MACE-MPA-0 (machine-learned potential) predicts that AgCuZnGeTe₄ in No. 82 (+0.75% biaxial strain in the (001) plane) (remark: without LO-TO splitting) has a highest phonon wavenumber at q = 0 (without LO–TO splitting) of 190 cm⁻¹. DFT-HSE06 gives tetragonal molybdenum(IV) oxide (remark: without LO-TO splitting) a highest phonon wavenumber at q = 0 (without LO–TO splitting) of 580 cm⁻¹. Experiment gives MoO2 (monoclinic, P21/c) a highest zone-centre phonon of 740 cm⁻¹ (film, Raman spectroscopy). DFT-r2SCAN predicts that Cs₂NbOF₅ in No. 107 (remark: without LO-TO splitting) has a highest phonon wavenumber at q = 0 (without LO–TO splitting) of 891 cm⁻¹. MACE-MPA-0 (machine-learned potential) predicts that Nb₄InGaC₂ (niobium indium gallium carbide) in No. 187 (remark: without LO-TO splitting) has a highest phonon wavenumber at q = 0 (without LO–TO splitting) of 512 cm⁻¹. DFT-r2SCAN predicts that In3N2As in P3m1 (remark: without LO-TO splitting) has a highest phonon wavenumber at q = 0 (without LO–TO splitting) of 539 cm⁻¹. DFT-PBEsol predicts that intermetallic AlLa₂Y in No. 123 (on the lattice of MgLa2Y) (remark: without LO-TO splitting) has a highest phonon wavenumber at q = 0 (without LO–TO splitting) of 158 cm⁻¹. DFT-PBEsol predicts that LiH₃N₃C₃O₃Cl in No. 160 (remark: without LO-TO splitting) has a highest phonon wavenumber at q = 0 (without LO–TO splitting) of 3041 cm⁻¹. DFT-PBEsol gives TaPt in P4/nmm (-3% biaxial strain in the (100) plane) (remark: without LO-TO splitting) a highest phonon wavenumber at q = 0 (without LO–TO splitting) of 185 cm⁻¹. PET-OMat-S (machine-learned potential) predicts that Mg₃SnSe₄ (magnesium tin selenide) in No. 123 (on the lattice of Mg3SnS4) (remark: without LO-TO splitting) has a highest phonon wavenumber at q = 0 (without LO–TO splitting) of 316 cm⁻¹. DFT-HSE06 gives YCuTe2 in P-3m1 (remark: without LO-TO splitting) a highest phonon wavenumber at q = 0 (without LO–TO splitting) of 193 cm⁻¹. DFT-HSE06 gives Cs₂MoF₅ (cesium molybdenum fluoride) in No. 123 (+1.5% biaxial strain in the (001) plane) (remark: not the ground state; without LO-TO splitting) a highest phonon wavenumber at q = 0 (without LO–TO splitting) of 503 cm⁻¹. PET-OMat-S (machine-learned potential) predicts that TiWMo2Si8 in Pmmm (remark: without LO-TO splitting) has a highest phonon wavenumber at q = 0 (without LO–TO splitting) of 418 cm⁻¹. DFT-PBEsol gives AgF in P63/mmc (-2.4% biaxial strain in the (0001) plane) (remark: without LO-TO splitting) a highest phonon wavenumber at q = 0 (without LO–TO splitting) of 339 cm⁻¹. DFT-r2SCAN predicts that Sr₃PbS₄ (strontium lead sulfide) in No. 47 (on the lattice of Sr3PbSe4) (remark: without LO-TO splitting) has a highest phonon wavenumber at q = 0 (without LO–TO splitting) of 213 cm⁻¹. DFT-r2SCAN gives HfAs (hafnium arsenide) in No. 129 (remark: doubtful; without LO-TO splitting) a highest phonon wavenumber at q = 0 (without LO–TO splitting) of 230 cm⁻¹. PET-OMat-S+D3(BJ) (machine-learned potential) predicts that Ca₄TeSe₃ in No. 166 (remark: without LO-TO splitting) has a highest phonon wavenumber at q = 0 (without LO–TO splitting) of 256 cm⁻¹. vdW-DF-C09 predicts that Sr₂STe in No. 123 (remark: without LO-TO splitting) has a highest phonon wavenumber at q = 0 (without LO–TO splitting) of 178 cm⁻¹. DFT (LDA) gives AsSeCl in No. 156 (+3% biaxial strain in the (0001) plane) (remark: without LO-TO splitting) a highest phonon wavenumber at q = 0 (without LO–TO splitting) of 262 cm⁻¹. PET-OMat-S (machine-learned potential) predicts that RuCuBi2O6 in R3 (remark: not the ground state; without LO-TO splitting) has a highest phonon wavenumber at q = 0 (without LO–TO splitting) of 575 cm⁻¹. PBE0 gives KAgC₂ (potassium silver carbide) in No. 123 (remark: without LO-TO splitting) a highest phonon wavenumber at q = 0 (without LO–TO splitting) of 2055 cm⁻¹. Experimentally, it has a highest zone-centre phonon of 1963 cm⁻¹ (Raman). LC-ωPBE predicts that pirquitasite (AZTS) in No. 82 (at 8 GPa) (remark: without LO-TO splitting) has a highest phonon wavenumber at q = 0 (without LO–TO splitting) of 425 cm⁻¹. PET-OMat-S (machine-learned potential) gives intermetallic MgTiFe₄ in No. 216 (remark: without LO-TO splitting) a highest phonon wavenumber at q = 0 (without LO–TO splitting) of 363 cm⁻¹. DFT-r2SCAN gives Pt2Ni2CuRu3 in Fmmm (+1% biaxial strain in the (001) plane) (remark: without LO-TO splitting) a highest phonon wavenumber at q = 0 (without LO–TO splitting) of 258 cm⁻¹. DFT-r2SCAN gives YAl2CNO in R-3m (on the lattice of ScAl2CNO) (remark: without LO-TO splitting) a highest phonon wavenumber at q = 0 (without LO–TO splitting) of 850 cm⁻¹. DFT-r2SCAN gives InGaAlN₃ (indium gallium aluminum nitride) in No. 156 (remark: without LO-TO splitting) a highest phonon wavenumber at q = 0 (without LO–TO splitting) of 775 cm⁻¹. PET-OMat-S (machine-learned potential) gives BaIn2P2 in P63/mmc (remark: without LO-TO splitting) a highest phonon wavenumber at q = 0 (without LO–TO splitting) of 265 cm⁻¹. PET-OMat-S (machine-learned potential) predicts that Ba₂Ni₂SnSbGe₄ in No. 38 (on the lattice of Ba2Pt2SnSbGe4) (remark: without LO-TO splitting) has a highest phonon wavenumber at q = 0 (without LO–TO splitting) of 165 cm⁻¹. DFT-PBEsol gives intermetallic VCrNi₈ in No. 83 (-2.4% biaxial strain in the (001) plane) (remark: without LO-TO splitting) a highest phonon wavenumber at q = 0 (without LO–TO splitting) of 297 cm⁻¹. HISS gives Rb₃LuCl₆ (rubidium lutetium chloride) in No. 148 (remark: without LO-TO splitting) a highest phonon wavenumber at q = 0 (without LO–TO splitting) of 272 cm⁻¹. PET-OMAD-S (machine-learned potential) predicts that intermetallic Au₅Ag in No. 189 (+2.25% shear strain between [0001] and [11-20]) (remark: without LO-TO splitting) has a highest phonon wavenumber at q = 0 (without LO–TO splitting) of 150 cm⁻¹. PET-OMAD-S (machine-learned potential) predicts that HfSnTe₄ (hafnium tin telluride) in No. 82 (remark: without LO-TO splitting) has a highest phonon wavenumber at q = 0 (without LO–TO splitting) of 193 cm⁻¹. MACE-MPA-0 (machine-learned potential) gives LaAuSi (lanthanum gold silicide) in No. 194 (remark: without LO-TO splitting) a highest phonon wavenumber at q = 0 (without LO–TO splitting) of 236 cm⁻¹.